Calculated properties

DFT-r2SCAN run on mercury platinum telluride (HgPt₄Te₃) (space group No. 6) finished: ρ_calc = 12.15 g/cm^3, E_coh per atom = 3.99 eV per atom, density of states at the Fermi energy = 0.44 per eV per atom
DFT-r2SCAN run on lanthanum ruthenium germanide (La₂Ru₃Ge₅) (space group No. 72), (011) surface plane finished: WF = 3.85 eV
DFT-r2SCAN run on K-Y-Au compound KYAu₄ (space group No. 191) finished: magnetic moment = 0.00 Bohr magnetons per atom
HSE06, as a correction to r²SCAN+rVV10 run on lanthanum copper antimonide (La₃Cu₃Sb₄) (space group No. 220), (110) surface plane (remark: about 1.0 eV more on a face of like energy) finished: ionization energy of the lowest-energy surface (HSE06) = 3.61 eV, HSE06 electron affinity = 3.09 eV
r²SCANh run on Mn11AuSe12 (space group C2/m) finished: magnetic moment = 0.17 Bohr magnetons per atom
DFT-r2SCAN run on AgAsO₃ (space group No. 34) finished: cell volume per atom = 11.3 Å3/atom [experiment: AgAsO3 (Pca21): volume 13.57 Å³/atom (diffraction)]
DFT-r2SCAN run on Pd2AlGe (space group P21) finished: cell volume per atom = 14.9 Å3/atom
DFT-r2SCAN run on Zr₂NbO₂N₃ (space group No. 63), (100) surface plane finished: surface energy per unit area = 1.05 J m-2
DFT-r2SCAN run on manganese rhodium telluride (MnRhTe₄) (space group No. 14) (remark: the magnetic order is undecided) finished: magnetic moment = 0.00 Bohr magnetons per atom
DFT-r2SCAN run on U2BiSe (space group R-3m) finished: magnetic moment = 0.00 Bohr magnetons per atom
DFT-r2SCAN run on scandium tungsten nitride (ScW₄N₆) (space group No. 162), neutral vacant nitrogen site (Va_N), nitrogen chemical potential at its upper limit finished: formation energy = 1.34 eV
r²SCAN, against HSE06's band edges run on In₆S₇ (hexaindium heptasulfide) (space group No. 11), hydrogen at an interstitial site (Hᵢ) finished: donor CTL below the CB minimum = 0.12 eV, energy separation between the deepest defect level and the nearest band edge = 0.12 eV, defect formation energy of interstitial hydrogen in the +1 charge state for EF at the top of the valence band = 0.94 eV
DFT-r2SCAN run on Ca7Mg16GeF48 (space group C2), (100) surface finished: surface energy per unit area = 0.95 J m-2
DFT-r2SCAN run on calcium chromium rhenium oxide (Ca₂CrRe₂O₁₂) (space group No. 15) finished: formation energy per atom = -2.26 eV per atom
DFT-HSE06 run on aluminum molybdenum oxide (Al₄Mo₂O₉) (space group No. 165) finished: calculated Eg (direct) = 3.15 eV, ρ_calc = 5.27 g/cm^3
r²SCAN+rVV10 run on diindium pentatelluride(I) (space group No. 9) finished: ρ_calc = 5.87 g/cm^3, energy above the lowest-energy combination of other phases = -11 meV per atom, E_coh per atom = 2.85 eV per atom